First-principles data

1. CaIn2O6Sn (space group R3), (10-10) biaxial strain, ε = -0.75%: r²SCAN+D3(BJ) calculated direct gap E_g,dir 2.548 eV
2. Ba2NF (space group R-3m), at 4 GPa: rev-vdW-DF2 calculated direct gap E_g,dir 0.768 eV
3. Ge3Si5 (space group P-4m2), +3.6% equibiaxial strain in (110), other strain components zero: HSE calculated direct gap E_g,dir 1.247 eV
4. Cu3TaSe2Te2 (space group Cmm2): DD-RSH-CAM calculated direct gap E_g,dir 2.634 eV
5. H2SeSr2 (space group I4/mmm), using the Sr2TeH2 cell parameters: HSE calculated direct gap E_g,dir 3.258 eV
6. Cd2MgS3 (space group Immm): HSE calculated direct gap E_g,dir 1.700 eV
7. Ca2O4Pt (space group Cmmm): GGA-PBEsol calculated direct gap E_g,dir 1.562 eV
8. CdHg2Mg2Te5 (space group R3m): r²SCAN+SOC calculated direct gap E_g,dir 0.248 eV
9. CuAl3N2S2 (space group P-4m2): HSE calculated direct gap E_g,dir 2.081 eV
10. KO2Rb (space group C2/c), under uniaxial strain of +1.5% in the [001] direction: B1WC calculated direct gap E_g,dir 3.674 eV
11. FLaTe (space group P63/mmc): PBEsol+SOC calculated direct gap E_g,dir 0.523 eV
12. dolomite C2CaMgO6, under uniaxial strain of +1% in the [0001] direction: DD-RSH-CAM calculated direct gap E_g,dir 10.68 eV
13. KN3 (space group R-3m): QSGW calculated direct gap E_g,dir 8.337 eV
14. In3GaP4 (space group Pm): rSCAN calculated direct gap E_g,dir 1.035 eV [lab value: In0.75Ga0.25P (P63mc): band gap 1.6 eV (nanostructure, 10 K, photoluminescence assigned to band-to-band emission)]
15. O3SiSr (space group Pm-3m): r²SCAN+D4 calculated direct gap E_g,dir 4.579 eV
16. Al2GaN3 (space group Imm2), under 20 GPa: HSE calculated direct gap E_g,dir 4.669 eV [lab value: Al2GaN3 (alloy, P63mc): band gap 4.87 eV (film, optical transmittance and reflectance)]
17. GaMgO4Y (space group Imma): HSE calculated direct gap E_g,dir 4.339 eV
18. Cu2TeBr6 (space group R-3), +1.2% uniaxial strain along [1-100]: HSE06+D3 calculated direct gap E_g,dir 2.574 eV, E_strain 0.394 meV atom⁻¹
19. MgZn2S3 (space group P3m1), -0.5% biaxial strain in the (0001) plane: HSE calculated direct gap E_g,dir 3.446 eV
20. In2SSe2 (space group Cm): evGW0@r²SCAN calculated direct gap E_g,dir 1.887 eV
21. HgPb2S3 (space group C2/m): HSE calculated direct gap E_g,dir 1.752 eV
22. BiSbTe3 (space group P2/m), at 0.5 GPa: DFT-LDA (remark: doubtful: the gap is so narrow that the bands may be crossed or inverted) calculated direct gap E_g,dir 0.140 eV
23. Al3P3S3Tl2 (space group Pm): DD-RSH-CAM calculated direct gap E_g,dir 2.231 eV
24. Ca4AsSbO (space group I4mm): HSE12s calculated direct gap E_g,dir 2.052 eV
25. Rb3K2I5 (space group Immm): MGGAC calculated direct gap E_g,dir 4.699 eV
26. CdPbSe2 (space group R-3m), under uniaxial strain of +1% in the [0001] direction: GW (G₀W₀@r²SCAN) calculated direct gap E_g,dir 1.381 eV
27. HgSe2Zn (space group P63mc): HISS calculated direct gap E_g,dir 1.086 eV
28. CdO2Pb (space group Pnma), under 8 GPa: DD-r²SCANH calculated direct gap E_g,dir 2.571 eV
29. corundum Ir2O3: r²SCAN calculated direct gap E_g,dir 1.466 eV
30. MgPb2SnS4 (space group C2/m): HSE calculated direct gap E_g,dir 1.119 eV
31. 1T-HfSe2 (space group P-3m1), under 1.5 GPa: PBE0 calculated direct gap E_g,dir 2.818 eV [lab value: HfSe2 (1T, P-3m1) at ambient pressure: smallest direct gap 2.02 eV (reflectivity)]
32. CdPbF6 (space group R-3), +1.5% biaxial strain in the (0001) plane: HSE (remark: doubtful: it relaxed to a cell whose proportions differ from the given one's by over 8%) calculated direct gap E_g,dir 4.207 eV, E_strain 0.268 meV atom⁻¹, average in-plane stress (tensile positive) 0.166 GPa